First-principles data

MoTeSe (space group P-3m1, no. 164) by r2SCAN+D4 => volume 23 Å³ per atom
Tb3InSe6 (space group Pnnm) by r2SCAN => volume 25 Å³ per atom
Be3Nb2N4 (space group P6_3/mmc, no. 194) by r2SCAN => volume 9 Å³ per atom
Zr5Ni2Sb (space group I4/mcm, no. 140) by r2SCAN => volume 20 Å³ per atom
Au5Ga6Al6Si (space group Cm, no. 8) by r2SCAN => volume 18 Å³ per atom
KBa7Fe4S16 (space group Pm) by r2SCAN+rVV10 => volume 25 Å³ per atom
ZrZn3 (space group Fm-3m, no. 225) by r2SCAN => volume 16 Å³ per atom
HfZrOsAu2 (space group I4mm, no. 107) by r2SCAN => volume 18 Å³ per atom
Gd4Au2O9 (space group Pbcn) by r2SCAN => volume 14 Å³ per atom; vs experiment: volume = 14.50 Å³/atom (diffraction)
AgIn15Mo8O48 (space group Cm) by r2SCANh => volume 12 Å³ per atom
ZnHfO3 (space group R-3) by HSE06+D3 => volume 11 Å³ per atom
AgPd6PtS8 (space group P-4) by OFR2 => volume 18 Å³ per atom
HgBeF4 (space group Cmcm, no. 63) by r2SCAN => volume 13 Å³ per atom
ordered Sn0.1Ge0.9 (space group P2_1, no. 4) by r2SCAN => volume 24 Å³ per atom
ReBr3 (space group R-3m, no. 166) by r2SCAN+rVV10 => volume 30 Å³ per atom
HgMnTeO6 (space group P312, no. 149) by r2SCAN+U => volume 12 Å³ per atom
Ni7PtGa16S32 (space group Cm, no. 8) by r2SCAN+rVV10 => volume 19 Å³ per atom
LuNiAg (space group Cmcm) by r2SCAN => volume 18 Å³ per atom
Tl4TiO4 (space group C2, no. 5) by r2SCAN+rVV10 => volume 19 Å³ per atom
Cu23O12 (space group P-3m1) by HSE06 => volume 13 Å³ per atom
MgSe (space group P4_2/mnm, no. 136) by r2SCAN => volume 27 Å³ per atom
ordered Bi2Te1.5S1.5 (space group R3m, no. 160) by HSE06+D3 => volume 28 Å³ per atom
monoclinic LaBiOS2 by r2SCAN+D4 => volume 23 Å³ per atom
Zr3Sn (space group Cmcm, no. 63) by r2SCAN => volume 23 Å³ per atom; vs experiment: Zr3Sn (Pm-3n): volume = 22.31 Å³/atom (diffraction)
MgZr3C2N2 (space group P4/mmm, no. 123) by r2SCAN => volume 12 Å³ per atom
Zr5Ni2 (space group P63/mmc) by r2SCAN => volume 19 Å³ per atom
Ni10In2Pb3Sn4Ge10 (space group Amm2, no. 38) by PBEsol => volume 18 Å³ per atom
CdSi12O24 (space group Pm) by r2SCAN => volume 16 Å³ per atom
SrLaGaSnO6 (space group P2_1, no. 4) by r2SCAN => volume 13 Å³ per atom
Zn2SiS4 (space group I-42m, no. 121) by HSE06 => volume 21 Å³ per atom
Tb6Mg23 (space group Fm-3m, no. 225) by BEEF-vdW => volume 25 Å³ per atom
LiCuZnSiS4 (space group I-4) by HSE06 => volume 19 Å³ per atom